DFT results

1. zinc-blende GaP [F-43m], +2% biaxial strain in the (110) plane: GFN1-xTB (tight binding) volume 23.2 Å³/atom; vs lab value: unstrained GaP (F-43m): volume 20.24 Å³/atom (diffraction)
2. Cd₄Se₃Te [P3m1]: DFT-PBE volume 31.1 Å³/atom
3. Ga8P7Sb [Cm]: DFT-PBE volume 21.9 Å³/atom
4. Ta₂VMoP₄ [Pm]: PET-OMat-S (machine-learned potential) volume 15.2 Å³/atom